| compound | symmetry | case | functional | result | measured |
|---|---|---|---|---|---|
| Co₂Cu | P3̄m1 | +1% (0001) biaxial strain | PBEsol | unit-cell parameter a 2.490 Å; cell length c 6.067 Å; ρ 9.247 g cm⁻³; mean nearest-neighbor separation 2.419 Å; shortest Cu–neighbor distance in the first coordination shell 2.490 Å; maximum first-shell Cu–neighbour separation r_max 2.531 Å | - |
| Ba₃Cd₂Sb₄ | C2/m | - | PBE | unit-cell parameter a 18.13 Å; unit-cell parameter b 4.933 Å; cell length c 7.823 Å; ρ 5.753 g cm⁻³; mean nearest-neighbor separation 3.138 Å; lattice angle β of the conventional cell 112.0 degrees | a = 17.835, b = 4.867, c = 7.684 Å (120 K, X-ray diffraction, on the paper's own axes) |
| Pb₃SnS₂Te₂ | P4/mmm | - | r²SCAN | unit-cell parameter a 4.430 Å; cell length c 12.48 Å; ρ 7.183 g cm⁻³; mean nearest-neighbor separation 3.102 Å | - |
| CoSnH3 | Cmcm | - | rev-vdW-DF2 | unit-cell parameter a 3.248 Å; unit-cell parameter b 13.53 Å; cell length c 4.763 Å; ρ 5.732 g cm⁻³; mean nearest-neighbor separation 1.475 Å | - |
| PtNi₃Al₄ | Pm | - | PBEsol | unit-cell parameter a 5.064 Å; unit-cell parameter b 3.924 Å; cell length c 5.341 Å; ρ 7.838 g cm⁻³; mean nearest-neighbor separation 2.430 Å; lattice angle β of the conventional cell 107.0 degrees | - |
| Li2BiAsF12 | P-1 | +0.8% biaxial strain in the (001) plane | PBE | unit-cell parameter a 5.394 Å; unit-cell parameter b 5.570 Å; cell length c 9.260 Å; ρ 3.782 g cm⁻³; mean nearest-neighbor separation 1.913 Å; shortest As–neighbor distance in the first coordination shell 1.767 Å | - |
| ZrSnGeSi₃N₈ | R3m | +2.4% [0001] uniaxial strain | r²SCAN | unit-cell parameter a 5.802 Å; cell length c 15.07 Å; ρ 5.430 g cm⁻³; mean nearest-neighbor separation 1.911 Å; shortest Ge–neighbor distance in the first coordination shell 1.852 Å; maximum first-shell Ge–neighbour separation r_max 1.852 Å | - |
| TaMoS₄ | P6̄m2 | - | rev-vdW-DF2 | unit-cell parameter a 3.246 Å; cell length c 12.25 Å; ρ 6.021 g cm⁻³; mean nearest-neighbor separation 2.443 Å | - |
| lithium metaniobate (LiNbO₃) | C2/m | +1% (001) biaxial strain | PBEsol | unit-cell parameter a 5.071 Å; unit-cell parameter b 9.713 Å; cell length c 5.045 Å; ρ 4.029 g cm⁻³; mean nearest-neighbor separation 1.967 Å; shortest O–neighbor distance in the first coordination shell 1.943 Å | unstrained LiNbO3 (R3c): density 4.64 g/cm³ (298 K) |
| Sc2InGa3N6 | Pm | +2% biaxial strain in the (001) plane | PBEsol | unit-cell parameter a 5.472 Å; unit-cell parameter b 3.175 Å; cell length c 7.524 Å; ρ 6.325 g cm⁻³; mean nearest-neighbor separation 2.145 Å; shortest Ga–neighbor distance in the first coordination shell 2.069 Å | - |
| HfZrAs4 | Pmn21 | - | LDA | unit-cell parameter a 3.639 Å; unit-cell parameter b 6.714 Å; cell length c 8.901 Å; ρ 8.697 g cm⁻³; mean nearest-neighbor separation 2.683 Å; shortest Zr–neighbor distance in the first coordination shell 2.724 Å | - |
| Li₄TiFe₃O₈ | C2/m | - | PBE+U | unit-cell parameter a 10.31 Å; unit-cell parameter b 6.016 Å; cell length c 5.989 Å; lattice angle β of the conventional cell 125.4 degrees | - |
| TiSiO4 | P-6m2 | +1% uniaxial strain along [1-100] | LDA | unit-cell parameter a 5.587 Å; cell length c 8.989 Å; ρ 1.927 g cm⁻³; mean nearest-neighbor separation 1.653 Å; shortest Ti–neighbor distance in the first coordination shell 1.784 Å; maximum first-shell Ti–neighbour separation r_max 1.789 Å | - |
| SnGe2SiO8 | P-1 | -1% biaxial strain in the (001) plane | PBEsol | unit-cell parameter a 4.430 Å; unit-cell parameter b 5.249 Å; cell length c 5.324 Å; ρ 6.102 g cm⁻³; mean nearest-neighbor separation 1.837 Å; shortest O–neighbor distance in the first coordination shell 1.778 Å | - |
| HfW₃Mo₂N₆ | C2/m | under 2 GPa pressure | PBE | unit-cell parameter a 14.91 Å; unit-cell parameter b 2.893 Å; cell length c 5.780 Å; ρ 13.40 g cm⁻³; mean nearest-neighbor separation 2.183 Å; shortest Mo–neighbor distance in the first coordination shell 2.170 Å | - |
| CrTaS4 | P-6m2 | +4.5% biaxial strain in the (0001) plane | rev-vdW-DF2 | unit-cell parameter a 3.335 Å; cell length c 11.81 Å; ρ 5.271 g cm⁻³; mean nearest-neighbor separation 2.427 Å; shortest Cr–neighbor distance in the first coordination shell 2.374 Å; maximum first-shell Cr–neighbour separation r_max 2.374 Å | - |
| Ge3Si | P-6m2 | +3% uniaxial strain along [0001] | r²SCAN | unit-cell parameter a 3.943 Å; cell length c 13.37 Å; ρ 4.538 g cm⁻³; mean nearest-neighbor separation 2.433 Å; shortest Si–neighbor distance in the first coordination shell 2.423 Å; maximum first-shell Si–neighbour separation r_max 2.440 Å | - |
| GaAlAsSb | P3m1 | - | PBE | unit-cell parameter a 4.229 Å; cell length c 20.73 Å; ρ 4.553 g cm⁻³; mean nearest-neighbor separation 2.556 Å; shortest Al–neighbor distance in the first coordination shell 2.492 Å; maximum first-shell Al–neighbour separation r_max 2.691 Å | - |
| elemental bismuth (Bi) | Im3̄m | - | PBEsol | unit-cell parameter a 3.912 Å; ρ 11.59 g cm⁻³; mean nearest-neighbor separation 3.388 Å | Bi (rhombohedral, R-3m): density 9.8 g/cm³ (298 K) |
| Ir₂PtCuAl₈ | C222 | +2.4% [001] uniaxial strain | PBEsol | unit-cell parameter a 5.207 Å; unit-cell parameter b 8.363 Å; cell length c 8.644 Å; ρ 7.579 g cm⁻³; mean nearest-neighbor separation 2.587 Å; shortest Pt–neighbor distance in the first coordination shell 2.580 Å | - |
| Ti2Ag | I4/mmm | at 1.5 GPa | PBEsol | unit-cell parameter a 2.878 Å; ρ 6.892 g cm⁻³; mean nearest-neighbor separation 2.797 Å; average distance from the Ti site to its 12 nearest neighbors 2.837 Å | Ti2Ag (MoSi2 type (C11b), I4/mmm) at ambient pressure: a = 2.95 Å |
| GaPN₂O | Cm | -1.5% (001) biaxial strain | PBEsol | unit-cell parameter a 5.263 Å; unit-cell parameter b 8.661 Å; cell length c 5.066 Å; ρ 4.164 g cm⁻³; mean nearest-neighbor separation 1.649 Å; shortest P–neighbor distance in the first coordination shell 1.565 Å | - |
| TiPt₃Se₈ | C2/m | +1.2% (100) biaxial strain | r2SCAN+D3(BJ) | unit-cell parameter a 22.55 Å; unit-cell parameter b 3.731 Å; cell length c 6.419 Å; ρ 8.100 g cm⁻³; mean nearest-neighbor separation 2.527 Å; shortest Ti–neighbor distance in the first coordination shell 2.577 Å | - |
| Li₂Fe₂PAs | P4mm | - | PBEsol | unit-cell parameter a 3.704 Å; cell length c 5.986 Å; ρ 4.681 g cm⁻³; mean nearest-neighbor separation 2.369 Å; shortest Li–neighbor distance in the first coordination shell 2.624 Å; maximum first-shell Li–neighbour separation r_max 2.815 Å | - |
| Mg₂GeSiP₄ | I4̄ | under 10 GPa pressure | PBEsol | unit-cell parameter a 5.941 Å; cell length c 8.232 Å; ρ 3.122 g cm⁻³; mean nearest-neighbor separation 2.258 Å; average distance from the P site to its 4 nearest neighbors 2.345 Å | - |
| HfTiO4 | R-3m | at 5 GPa | PBEsol | unit-cell parameter a 3.471 Å; cell length c 16.69 Å; ρ 8.310 g cm⁻³; mean nearest-neighbor separation 2.075 Å; shortest Hf–neighbor distance in the first coordination shell 2.137 Å; maximum first-shell Hf–neighbour separation r_max 2.156 Å | HfTiO4 (Pbcn) at ambient pressure: density 7.21 g/cm³ |
| ordered In₀.₇₅Ga₀.₂₅Se | P3m1 | -1% (0001) biaxial strain | PBE+D3(BJ) | unit-cell parameter a 3.926 Å; cell length c 16.69 Å; ρ 5.442 g cm⁻³; mean nearest-neighbor separation 2.608 Å; shortest Ga–neighbor distance in the first coordination shell 2.527 Å; maximum first-shell Ga–neighbour separation r_max 2.625 Å | - |
| AuSbCl₂I₂ | P3m1 | under 3 GPa pressure | PBE+D3(BJ) | unit-cell parameter a 4.253 Å; cell length c 10.29 Å; ρ 6.630 g cm⁻³; mean nearest-neighbor separation 2.831 Å; average distance from the Au site to its 3 nearest neighbors 2.823 Å | - |
| TiMoCo4 | F-43m | +1% uniaxial strain along [111] | PBEsol | unit-cell parameter a 6.560 Å; ρ 8.930 g cm⁻³; mean nearest-neighbor separation 2.441 Å; shortest Co–neighbor distance in the first coordination shell 2.301 Å; maximum first-shell Co–neighbour separation r_max 2.338 Å; mean lateral strain ε_lat -0.255 % | - |
| ordered HgSe₀.₅Te₀.₅ | P3m1 | - | PBEsol | unit-cell parameter a 4.470 Å; cell length c 7.321 Å; ρ 7.968 g cm⁻³; mean nearest-neighbor separation 2.699 Å; shortest Hg–neighbor distance in the first coordination shell 2.655 Å; maximum first-shell Hg–neighbour separation r_max 2.822 Å | - |
| ordered Si₀.₅Ge₀.₅ | Imm2 | - | PBE | unit-cell parameter a 3.974 Å; unit-cell parameter b 11.90 Å; cell length c 5.609 Å; ρ 3.784 g cm⁻³; mean nearest-neighbor separation 2.399 Å; d_min(Si–any atom) 2.367 Å | - |
| ordered Sb₂S₁.₅Te₁.₅ | C2/m | +2% (001) biaxial strain | r2SCAN+D3(BJ) | unit-cell parameter a 21.07 Å; unit-cell parameter b 4.166 Å; cell length c 6.865 Å; ρ 5.344 g cm⁻³; mean nearest-neighbor separation 2.758 Å; shortest Te–neighbor distance in the first coordination shell 2.972 Å | - |